Simulation summary

CuAu-ordered GaAlN$_{2}$ was studied in hybrid DFT (HSE06), where its calculated min. direct gap equals 4.178 eV.
Within vdW-DF3-opt1, cooperite (PtS) is found to have a calculated min. direct gap of 0.432 eV. In experiments on it, the band gap is 0.64 eV (thermal gap).
tetragonal KInSe$_{2}$ in No. 119 was studied in DFT-PBEsol, where its calculated min. direct gap equals 1.043 eV. Experiment gives KInSe2 (C2/c) an optical gap of 2.71 eV (at an unstated temperature, from a Tauc plot of absorption, on a film).
Within DD-r²SCANH, rhombohedral LiBiS$_{2}$ in No. 166 (+1.5% biaxial strain in the (0001) plane) is found to have a calculated min. direct gap of 2.114 eV.